First-principles data

## ordered Mg<sub>0.5</sub>Zn<sub>0.5</sub>O (P4/mmm, no. 123), uniaxial strain ∥ [110]: -3%
r2SCAN meta-GGA results
calculated E<sub>g</sub>^dir: 3.721 eV
expt.: Mg0.5Zn0.5O (alloy, P63mc): band gap = 4.5 eV (film)

## Cd<sub>4</sub>HgSSe<sub>4</sub> (R3m, no. 160)
r²SCAN+D4+SOC results
V/N: 27.9 Å3/atom

## CaLa<sub>2</sub>Te<sub>3</sub> (P-3m1, no. 164), +5.4% shear, axes [0001] and [1-100]
OFR2 results
electronic DOS in a window of about ±0.2 eV centered on the Fermi energy: 0.460 states/eV per atom
strain energy per atom: 13.67 meV per atom
σ<sub>shear</sub>: 2.534 GPa

## Br<sub>6</sub>Li<sub>2</sub>Te (R-3, no. 148)
HSE06+D3 results
highest zone-center phonon frequency of the computed cell: 269.7 cm⁻¹

## ordered Sn<sub>0.25</sub>Ge<sub>0.75</sub> (R-3m, no. 166), uniaxial strain ∥ [11-20]: +1%
r2SCAN meta-GGA results
lowest Γ-point phonon frequency excluding acoustic modes (imaginary reported as negative): 40.29 cm⁻¹

## AuF<sub>2</sub>Na (P6<sub>3</sub>/mmc, no. 194)
PET-MAD-S 1.6 (machine-learned potential) results
E<sub>f</sub>: -1.71 eV/atom

## Ti2PdNi3Al2 (P-4m2)
r2SCAN meta-GGA results
E<sub>f</sub>: -0.65 eV/atom

## Be2Zn3CdSe2S2Te2 (P1)
HSE06 hybrid DFT results
V/N: 22.4 Å3/atom